Crystal  Symmetry  Case  Method  Remark  Result  expt.
PtLi₄  Im3̄m, No. 229  -  DFT-r2SCAN  -  E_form -0.24 eV/atom  -
CuScO₂  P6₃/mmc, No. 194  using the CuInO₂ cell parameters  DFT-PBEsol  -  average electron effective mass 1.08 m0  -
ZrTaC2  R-3m  -  rev-vdW-DF2  -  V/N 11.9 Å³/atom  -
alpha-NaOH  Cmcm  started as P21/m  DFT-PBE  -  theoretical smallest valence-to-conduction band gap at the same k-point 2.865 eV  -
CrCoSi₆As₆  P2₁, No. 4  -  DFT-PBE  -  magnetic moment per atom 0.21 μB per atom  -
Y₄As₂Te₃  P6̄m2, No. 187  -  DFT-r2SCAN  without LO-TO splitting  highest phonon wavenumber at q = 0 (without LO–TO splitting) 220 cm-1  -
PbCdSSe  Pmm2, No. 25  using the PbZnSSe cell parameters  DFT-r2SCAN  -  average nearest-neighbor distance 2.560 Å; ⟨d⟩ from the Cd site to its 4 NNs 2.518 Å  -
Hg₂SeTe  P3m1, No. 156  -  Stillinger-Weber (force field)  -  lowest optical-branch frequency at the BZ center (negative for an imaginary mode) 41.26 cm-1  -
V₃Te₄  C2/m, No. 12  -  PBE+rVV10L  -  density of states N(E) averaged over approximately EF ± 0.2 eV 0.720 states/eV per atom; spin polarization near the Fermi level 13.36 %; maximum local spin moment 1.725 μ_B  -
L10 FePt  P4/mmm  -  DFT-r2SCAN  -  magnetic moment per atom 1.76 μB per atom  net moment 1.7 μB/atom
CsCl-type FeAl  -  -1% uniaxial strain parallel to [001]  MACE-MPA-0 (machine-learned potential)  -  lowest optical-branch frequency at the BZ center (negative for an imaginary mode) 295.5 cm-1  -
In3PAsSb  Cm  +2.25% biaxial strain in the (001) plane  r2SCAN+D3(BJ)  -  strain energy per atom 8.235 meV atom⁻¹; ⟨σ∥⟩ (tension positive) 1.986 GPa  -